Computed values

Calculations on Sc3Hf2TaRu6 (space group Cmmm) with PBEsol+DMFT yield a largest long-lived d-shell local moment in the paramagnetic state of 0.037 Bohr magnetons, a highest instantaneous on-site magnetic moment of the d electrons of 1.449 Bohr magnetons and a quasiparticle mass enhancement factor m*/mb of 1.061.
With PET-OMAD-S (machine-learned potential), we obtain for Nb3GaC2 (space group P6_3/mmc) a formation energy of -0.62 eV atom⁻¹.
With EAM (force field), we obtain for FePd6Cu (space group P4/mmm) an incompressibility of 188 GPa.
With WC, we obtain for LaBiCu2O4 (space group P-3m1) an elastic tensor component C13 of 88.66 GPa, an elastic tensor component C33 of 194.7 GPa, an elastic tensor component C44 of 9.10 GPa, a VRH Poisson's ratio of 0.404, a polycrystalline P-wave velocity of 4.695 km s⁻¹ and a speed of sound (shear waves, polycrystal) of 1.889 km s⁻¹.
With DFT (PBEsol), we obtain for SrCo2GeP (space group Fmm2) (Fmm2-ordered) an atomic volume of 16.2 A^3/atom.
Calculations on Mo3AgO8 (space group C2/m) with DFT (r2SCAN) yield a R(589 nm) of 21.40 %, an index of refraction at 589 nm of 1.402, an Im(ñ) at 589 nm of 1.168, an index of refraction at 193 nm of 1.399 and an Im(ñ) at 193 nm of 0.993.
Experiment gives C10H10Cl4N2Zn (P21/c) a = 7.651, b = 19.765, c = 9.501 Å (single crystal, 173 K, single-crystal X-ray diffraction, on the paper's own axes). Calculations on C10H10Cl4N2Zn (space group P21/c) with r2SCAN+D3(BJ) yield an a-axis lattice constant of 7.684 angstrom, a b-axis length of 19.63 angstrom, a c lattice constant of 9.269 angstrom, a crystal density of 1.842 g/cm³, an average nearest-neighbour interatomic distance of 1.310 angstrom and a lattice angle β of the conventional cell of 109.6 °.
Calculations on Nb2MoO6 (space group P-31m) (P-31m ordering, 33% unlike pairs) with DFT (r2SCAN) yield a crystal density of 6.147 g/cm³, an average nearest-neighbour interatomic distance of 1.995 angstrom, an a-axis lattice constant of 4.966 angstrom and a c lattice constant of 9.556 angstrom.
With r2SCAN0, we obtain for Ru2As2TeSe (space group P-1) (at 2 GPa) a calculated lowest direct band-gap energy E_dir of 2.657 eV.
With DFT-LDA, we obtain for rhombohedral perovskite potassium metaniobate (shear strain of +0.75% between the [11-20] and [1-100] directions) (remark: doubtful) a directionally averaged hole effective mass (harmonic mean) of 1.377 m0.
With PBEsol+SOC, we obtain for Sr3NiO4 (space group Pm-3m) (remark: not the ground state) a highest spin moment of any atom of 1.472 Bohr magnetons and a largest magnitude of the atomic orbital moment μL of 0.284 Bohr magnetons.
With DFT (PBEsol), we obtain for V2CuAl2Ga (space group I4/mmm) an atomic volume of 13.5 A^3/atom.
With TM, we obtain for Bi6Se4S2Te3 (space group P-1) (remark: doubtful: it includes the strain energy of another functional's geometry) an energy relative to the ordered Cm structure of 0.323 meV/atom.
Calculations on CoPdAs (space group F-43m) with DFT (PBEsol) yield a DOS near EF (about ±0.2 eV) of 0.821 states/eV per atom, a ⟨vF⟩ of 3.112 10⁵ m/s, a modulus of rigidity (Hill average) of 19.78 GPa, a Young's modulus (Voigt–Reuss–Hill average) of 57.23 GPa, an energy relative to the P4/nmm phase of 236.8 meV/atom and a VRH Poisson's ratio of 0.446.
Calculations on FeTe (space group Fm-3m) with PBEsol+SOC (remark: not the ground state) yield a magnetic moment of 1.33 Bohr magnetons per atom.
Measurements on unstrained TlFeSe2 (C2/m) find a band gap of 0.68 eV (electrical conductivity vs temperature). With hybrid DFT (HSE06), we obtain for TlFeSe2 (space group C2/m) (-3% uniaxial strain along [010]) (remark: not the ground state; doubtful) a calculated band gap of 0.00 eV.
Calculations on C6H5ClN2 (space group P-1) with rVV10 yield a lowest zone-center optical phonon frequency (negative if imaginary) of 42.02 cm-1.
With hybrid DFT (HSE06), we obtain for Sb3Te4 (space group P6_3/m) a formation energy of 0.07 eV atom⁻¹.
With PET-OMAD-S (machine-learned potential), we obtain for Pb4Ga4GeS12 (space group P-42_1c) (+3.6% (001) biaxial strain) (remark: without LO-TO splitting) a maximum zone-center phonon frequency (no LO-TO splitting) of 377 cm-1.
With PET-OMat-S (machine-learned potential), we obtain for ordered Mg0.4Hg0.4Zn0.2Se (space group R3m) an incompressibility of 45 GPa.
Calculations on Mg2AlVO6 (space group R3) with DSH yield a calculated lowest direct band-gap energy E_dir of 4.751 eV.
With DD-PBE0+SOC, we obtain for C15Bi2O15W3 (space group P-1) (under 1 GPa pressure) a calculated band gap of 2.80 eV.
With DFT (r2SCAN), we obtain for PbGeSi (space group P-3m1) (+1.2% (0001) biaxial strain) a DOS near EF (about ±0.2 eV) of 0.470 states/eV per atom and a mean in-plane stress (negative in compression) of 0.534 GPa.
With DFT (r2SCAN), we obtain for TiPdNi4 (space group F-43m) (-1.2% uniaxial strain along [001]) an atomic volume of 11.9 A^3/atom.
With hybrid DFT (HSE06), we obtain for B4SbAs3 (space group P-43m) a calculated lowest direct band-gap energy E_dir of 1.837 eV.
With DFT (r2SCAN), we obtain for Zr2V2CN3 (space group Cmmm) a crystal density of 6.503 g/cm³, an average nearest-neighbour interatomic distance of 2.125 angstrom, an a-axis lattice constant of 6.253 angstrom, a b-axis length of 8.825 angstrom, a c lattice constant of 3.132 angstrom and an average of the 6 shortest interatomic distances from the Zr site of 2.211 angstrom.
With DFT (PBEsol), we obtain for FeHf2Ga2 (space group P4/mbm) an atomic volume of 16.6 A^3/atom.
Calculations on LiCoSe2 (space group R-3m) with DFT (PBEsol) yield an atomic volume of 16.4 A^3/atom.
With DFT (PBEsol), we obtain for Pb3GeO (space group Pm-3m) (remark: without LO-TO splitting) a maximum zone-center phonon frequency (no LO-TO splitting) of 132 cm-1.
Calculations on CaNb2In4 (space group I4/mmm) with DFT (PBEsol) yield a formation energy of -0.17 eV atom⁻¹.
With DFT (PBEsol), we obtain for LaNd2SnO (space group P4/mmm) (+1% (001) biaxial strain) (remark: doubtful: the cells may be in different spin or electronic states, so their differences needn't come from the stated change) a magnetic moment of 1.60 Bohr magnetons per atom.
With HSE06+D3(BJ), we obtain for C6H6N2O2Te (space group P-1) (at 1 GPa) a calculated band gap of 2.91 eV.